η-AuSn4 (Ccce); DFT-PBE; volume 26.3 Å³ per atom [measured: AuSn4 (Aea2): volume 24.84 Å³/atom (diffraction)]
ordered In0.5GaAl0.5O3 (R3), +1% uniaxial strain along [1-100]; HSE06@PBE; calculated smallest direct gap 4.502 eV
Ge2Sb2SeTe4 (Cm); DFT-r2SCAN (remark: doubtful: the gap is so narrow that the bands may be inverted); hole mass (harmonic mean over directions) 0.131 m_e
TiPtSe4 (P2/m); PBE+D3(BJ) (remark: doubtful); density of states within about 0.2 eV of the Fermi level 0.270 states/eV per atom
MgCdAl4O8 (F-43m); DFT-PBEsol; Poisson's ratio (Hill average) 0.313; longitudinal speed of sound in a polycrystal 8.238 km/s; transverse speed of sound in a polycrystal 4.297 km/s; elastic Debye temperature 662.9 K
ordered Ga0.625Al0.375N (Cm), +2.4% biaxial strain in the (001) plane, other dimensions held; HSE06@PBE; calculated smallest direct gap 3.375 eV
TiSnS3Se (P3m1); DFT-r2SCAN; calculated band gap 0.33 eV
Co2PtPdNi4 (Pmmm); DFT-PBEsol; density of states within about 0.2 eV of the Fermi level 1.448 states/eV per atom; spin polarisation near the Fermi level -76.02 %; largest spin moment on one atom 1.785 μB
GaAlAs2 (P3m1); HSE06@PBE; calculated smallest direct gap 1.541 eV
K8LiAlP4 (C2/m), +1% biaxial strain in the (010) plane; DFT-PBE; longest distance from P to its first shell of neighbours 2.358 Å; strain normal to the (010) plane -0.547 %
ZrGeTe4 (Cmc21), -2.4% uniaxial strain along [001]; r2SCAN+D3(BJ); volume 29.5 Å³ per atom [measured: unstrained ZrGeTe4 (Cmc21): volume 29.04 Å³/atom (150 K, diffraction)]
cubic ZrO2 (Fm-3m); MACE-MPA-0 (machine-learned potential); energy of formation -3.45 eV per atom [measured: ZrO2 (phase not stated): formation enthalpy -1096.7 kJ/mol]